Computed values

We ran DFT (r2SCAN) on orthorhombic Mg<sub>2</sub>TaN<sub>3</sub> (#36) (remark: without LO-TO splitting) and found that its ω<sub>max</sub>(Γ) is 861 cm⁻¹. We ran r²SCAN+rVV10 on triclinic SbCl<sub>2</sub>F (#2) (remark: without LO-TO splitting) and found that its ω<sub>max</sub>(Γ) is 494 cm⁻¹. When PbSeO3 (P21/m) is calculated with r²SCAN+rVV10 (remark: without LO-TO splitting), the ω<sub>max</sub>(Γ) is 793 cm⁻¹. When cubic YBi<sub>3</sub>O<sub>6</sub> (#206) is calculated with hybrid DFT (HSE06) (remark: without LO-TO splitting), the ω<sub>max</sub>(Γ) is 539 cm⁻¹. When tetragonal ZnBe<sub>3</sub>Te<sub>4</sub> (#121) is calculated with DFT (r2SCAN) (remark: without LO-TO splitting), the ω<sub>max</sub>(Γ) is 499 cm⁻¹. We ran DFT (r2SCAN) on orthorhombic NaMoO<sub>2</sub>(AsO<sub>4</sub>) (#29) (remark: without LO-TO splitting) and found that its ω<sub>max</sub>(Γ) is 994 cm⁻¹. We ran DFT (r2SCAN) on monoclinic PmTaO<sub>4</sub> (#15) (remark: without LO-TO splitting) and found that its ω<sub>max</sub>(Γ) is 817 cm⁻¹. We ran DFT (r2SCAN) on monoclinic Ba<sub>3</sub>B<sub>6</sub>O<sub>11</sub>F<sub>2</sub> (#4) (remark: without LO-TO splitting) and found that its ω<sub>max</sub>(Γ) is 1408 cm⁻¹. When monoclinic sodium carbonate (Na<sub>2</sub>CO<sub>3</sub>) (#15) is calculated with DFT (r2SCAN) (remark: without LO-TO splitting), the ω<sub>max</sub>(Γ) is 1456 cm⁻¹. Measurements on Na2CO3 (C2/m) find a highest zone-centre phonon of 1425 cm⁻¹ (film, 80 K, infrared absorption). We ran hybrid DFT (HSE06) on monoclinic barium azide (Ba(N<sub>3</sub>)<sub>2</sub>) (#11) (remark: without LO-TO splitting) and found that its ω<sub>max</sub>(Γ) is 2254 cm⁻¹. We ran r²SCAN+rVV10 on monoclinic KNbB<sub>2</sub>O<sub>6</sub> (#9) (remark: without LO-TO splitting) and found that its ω<sub>max</sub>(Γ) is 1422 cm⁻¹. When cubic Tl<sub>3</sub>NbTe<sub>4</sub> (#217) is calculated with r²SCAN+rVV10 (remark: without LO-TO splitting), the ω<sub>max</sub>(Γ) is 261 cm⁻¹. We ran DFT (r2SCAN) on VReO6 (P1) (remark: without LO-TO splitting) and found that its ω<sub>max</sub>(Γ) is 1012 cm⁻¹. We ran r²SCAN+rVV10 on K3BC2N2 (I4/mmm) (remark: without LO-TO splitting) and found that its ω<sub>max</sub>(Γ) is 1882 cm⁻¹. We ran DFT (r2SCAN) on RbLi2AcF6 (#123) (remark: without LO-TO splitting) and found that its ω<sub>max</sub>(Γ) is 509 cm⁻¹. When cubic sodium calcium orthosilicate (Na<sub>2</sub>CaSiO<sub>4</sub>) (#198) is calculated with DFT (r2SCAN) (remark: without LO-TO splitting), the ω<sub>max</sub>(Γ) is 1012 cm⁻¹.